Simulation summary

- calcite-type FeBO3: vdW-DF-C09 (remark: not the ground state) D(E) averaged from about 0.4 eV below to about 0.4 eV above EF 0.611 states/eV per atom, near-EF spin polarization -45.74 %, largest atomic spin magnetic moment 3.812 μ_B [experiment: ordered moment = 4.7 μB (for Fe, at 77 K)]
- Pt2Te3 (C2/m): SCAN D(E) averaged from about 0.4 eV below to about 0.4 eV above EF 0.279 states/eV per atom
- Ta2WMoC4 (Amm2), V_C× (next to 2 Mo, 3 Ta and 1 W), 24-atom supercell: r2SCAN D(E) averaged from about 0.4 eV below to about 0.4 eV above EF 0.455 states/eV per atom
- GeS2, In_Ge in a sheet, 12.5% In doping: PBEsol vacuum work function 5.79 eV
- L12 LaSn3, Sb_Sn, on 1 of 24 sublattice sites: PBEsol D(E) averaged from about 0.4 eV below to about 0.4 eV above EF 0.576 states/eV per atom
- InGaTe2(11-20) slab (R-3m), 8.5 Å thick: PET-OMat-S (machine-learned potential) surface formation energy 0.09 J/m²
- TaNb2N3 (P-6m2), neutral Nb-on-Ta antisite, 24-atom cell: LAK D(E) averaged from about 0.4 eV below to about 0.4 eV above EF 0.069 states/eV per atom
- SnMoSe2S2 (Pm): LDA (remark: doubtful: it includes the strain energy of another functional's geometry) mixing enthalpy with respect to P21/m SnMoSe4 and P21/m SnMoS4 3.879 meV per atom
- r-BN, nanosheet, 3-layer stack: LDA (remark: doubtful) ionization potential (IP) 5.85 eV
- SnSi3 (R-3m): AM05 D(E) averaged from about 0.4 eV below to about 0.4 eV above EF 0.099 states/eV per atom
- W2MoSi6 (C222), (001) surface, 19.8 Å film: PBEsol vacuum work function 4.35 eV
- ZrWCS (P-6m2): PBEsol lattice constant a 3.299 angstrom, lattice parameter c 11.65 angstrom
- PbGeCSi (R3m): r2SCAN D(E) averaged from about 0.4 eV below to about 0.4 eV above EF 0.077 states/eV per atom
- B27 TiSi(010) slab, 5.5 Å thick: PBEsol vacuum work function 4.20 eV
- InSe (Pnnm): PBEsol mass per unit volume 6.307 g/cm³, mean nearest-neighbour (NN) spacing 2.644 angstrom, lattice constant a 4.471 angstrom, b lattice parameter 11.05 angstrom, lattice parameter c 4.130 angstrom, Se–neighbour distance averaged over the 3 closest atoms 2.690 angstrom [experiment: InSe (rhombohedral, R3m): density = 5.53 g/cm³]
- Y2Sc2InN5(110) slab (I4/mmm), 4.7 Å thick: LDA electron affinity (EA) 3.35 eV
- rock-salt LuS (Fm-3m), (110) surface, 11.3 Å film: PBEsol (remark: doubtful) D(E) averaged from about 0.2 eV below to about 0.2 eV above EF 0.451 states/eV per atom
- Sn2SiGeO8 (Pmmm): r2SCAN lattice constant a 3.002 angstrom, b lattice parameter 6.398 angstrom, lattice parameter c 6.521 angstrom, mass per unit volume 6.181 g/cm³, mean nearest-neighbour (NN) spacing 1.901 angstrom, Sn–neighbour distance averaged over the 6 closest atoms 2.012 angstrom
- InAs(110) slab, 10.9 Å thick: RPBE ionization potential (IP) 4.78 eV [experiment: ionisation energy = 5.31 eV (single crystal, (110) face, 2.5e+15 carriers per cm³, 300 K, photoelectric emission)]
- WMoSi4(100) slab (C2/m), 3.9 Å thick: PBE vacuum work function 4.42 eV
- fluorite-type PtAl2(111) slab, 6.8 Å thick: PBE (remark: doubtful: it includes the strain energy of another functional's geometry) surface formation energy 1.25 J/m²
- Ni2B (I4/mcm): r2SCAN lattice constant a 4.927 angstrom, lattice parameter c 4.216 angstrom [experiment: a = 4.989, c = 4.246 Å (CuAl2 type, X-ray powder diffraction)]
- SnSSe (C2/m), nanosheet, 3-layer stack: LDA ionization potential (IP) 6.37 eV
- GaAlPN (Pmm2), neutral Ga-on-P antisite, 32-atom cell: PBEsol average outward breathing displacement of the defect's nearest neighbours 0.139 angstrom, maximum host-atom displacement 0.337 angstrom
- SiGe7 (P-43m): r2SCAN volume 22.5 Å³/atom
- body-centered cubic Ta, Nb_Ta, on 1 of 32 sublattice sites: PBEsol D(E) averaged from about 0.4 eV below to about 0.4 eV above EF 1.306 states/eV per atom
- MnBi2Te4, Sn substituting for Bi in a sheet, 25% Sn: r2SCAN (remark: doubtful: the moment doesn't fit the electron count, so bands are partly filled on this k-mesh) net magnetic moment of the simulation cell (spin only) 9.225 μ_B, largest atomic spin magnetic moment 4.361 μ_B
- scheelite-type BaMoO4 (I41/a): PBE ΔEf -2.59 eV atom⁻¹ [experiment: formation enthalpy = -1550 kJ/mol, or -2.67 eV/atom (scheelite, tetragonal, powder, 298.15 K, solution calorimetry)]
- Al2O3(11-20) slab (R3m), 6.0 Å thick: LDA calculated Eg (direct) 4.039 eV [experiment: bulk Al2O3 (R-3c): band gap = 9.0 eV]
- NbSnS2Se2 (P3m1), Bi_S (next to 3 Nb), on 1 of 8 sublattice sites: PET-MAD-S 1.6 (machine-learned potential) (remark: doubtful: it includes the strain energy of another functional's geometry) substitution energy 2.41 eV
- InGa6As2Sb5 (R3m): PET-OMAD-S (machine-learned potential) ΔEf -0.15 eV atom⁻¹
- PtNiGeSi (Pmn21), (100) surface, 7.1 Å film: PBE vacuum work function 4.70 eV